Task: estimate the HSE06+D3(BJ) result for 4H-SnS2 (P63mc) (at 4.5 GPa).
Answer: computed band-gap energy 1.73 eV
As measured, SnS2 (4-layer polytype, P63mc) at ambient pressure has a band gap of 2.22 eV (optical absorption).

Task: estimate the r2SCAN0 result for AlGaSe₃ (R32).
Answer: computed band-gap energy 1.78 eV

Task: estimate the PBEsol result for RuSbAs (Pmn2₁).
Answer: computed band-gap energy 0.26 eV

Q: What does HSE06 give for SnC2N2O2 (P-1)?
A: The computed band-gap energy is 4.13 eV.

Task: estimate the B3PW91 result for Ga₄PAsSb₂ (Pmm2) ([010] axis strained uniaxially by -0.75%).
Answer: computed band-gap energy 1.02 eV

Task: estimate the SCAN result for CuScSSe (C2/m).
Answer: computed band-gap energy 1.11 eV

Task: estimate the rSCAN result for CdScLaLi (F4̄3m).
Answer: computed band-gap energy 0.00 eV

Task: estimate the HSE03 result for Mn₂Gd₂Si₅Ge (Amm2).
Answer: computed band-gap energy 0.00 eV

Q: What does r2SCAN give for RbK3Na4S4 (I4mm)?
A: The computed band-gap energy is 3.06 eV.

Q: What does LDA give for Ru₂ZrN₃ (P4/mmm)?
A: The computed band-gap energy is 0.00 eV.

Q: What does HSE06 give for TlTeS (Cmcm) (at 4.5 GPa) (remark: doubtful: it relaxed to a cell whose proportions differ from the given one's by over 8%)?
A: The computed band-gap energy is 0.00 eV.

Q: What does evGW0@r2SCAN give for Hf₃S₄Se₂ (P3m1)?
A: The computed band-gap energy is 1.71 eV.

Q: What does HSE06 give for Zr₂WHfC₄ (Pmmm) (using the HfWTi₂C₄ cell parameters)?
A: The computed band-gap energy is 0.00 eV.

Q: What does HSE06 give for Be₄HgS₅ (I4̄m2)?
A: The computed band-gap energy is 3.10 eV.

Task: estimate the BLYP result for ω-elemental iron.
Answer: computed band-gap energy 0.00 eV
Experiment gives Fe (Im-3m) a band gap of 0 eV (a metal, no gap).

Q: What does HSE06 give for MgCd2Se3 (P-3m1)?
A: The computed band-gap energy is 1.03 eV.